Simulation summary

| Crystal | Space group | System | Method | Remark | Result | measured |
|---|---|---|---|---|---|---|
| ordered Sn0.3Ge0.4Si0.3 | Cm | - | revTPSS | - | V/N 25.5 Å3/atom | - |
| Au4In7Bi | Amm2 | under biaxial strain of +2.4% in the (100) plane | r2SCAN | - | density of states within about 0.4 eV of the Fermi energy 0.338 states/eV per atom; average in-plane stress (σxx + σyy)/2 (tensile > 0) 1.923 GPa | - |
| WMn | R-3m | - | PBEsol | not the ground state | density of states within about 0.2 eV of the Fermi energy 1.255 states/eV per atom; mean magnitude of the group velocity on the Fermi surface 3.758 10⁵ m/s; degree of spin polarisation around EF 10.60 %; largest atomic spin magnetic moment 1.179 μ_B; E − E(Cmmm) 251.5 meV/atom | - |
| WMo3N4 | P-6m2 | - | PBE | - | bulk modulus K 351 GPa | - |
| Zn2GeS3 | P3m1 | - | LDA | - | formation energy per atom -0.60 eV per atom | - |
| Cd3F2Br4 | I4/mmm | at p = 4.5 GPa | HSE06@PBE | - | calculated bandgap 3.17 eV | - |
| zinc blende NbN | - | - | PBE+rVV10L | - | calculated bandgap 0.00 eV | NbN (δ, cubic, Fm-3m): band gap = 0 eV (a metal, no gap) |
| Al3P2As | P3m1 | at the lattice parameters of Ga3P2As | PBEsol | - | hole eff. mass (directional harmonic avg.) 0.311 m₀; G_VRH 43.57 GPa; aggregate Young's modulus Y (VRH) 112.1 GPa; elastic constant C11 154.7 GPa; elastic constant C12 58.72 GPa | - |
| ordered Mg0.5Zn0.5O | Cm | under biaxial strain of +3% in the (001) plane | PBEsol | - | longest O bond length in the first coordination shell 2.012 angstrom; perpendicular strain ε⊥ along the (001) normal -3.386 % | - |
| zinc blende InAs | F-43m | under biaxial strain of +2.4% in the (111) plane | GFN1-xTB (tight binding) | - | V/N 28.8 Å3/atom | unstrained InAs (F-43m): volume = 27.79 Å³/atom (diffraction) |
| Sc2GaAlO6 | P-6m2 | - | PBE | doubtful: it includes the strain energy of another functional's geometry | formation energy per atom -2.91 eV per atom | - |
| K2ZnO2 | Immm | - | PBEsol | - | frequency of the lowest Γ-point optical mode (negative values denote imaginary frequencies) -138.4 1/cm | - |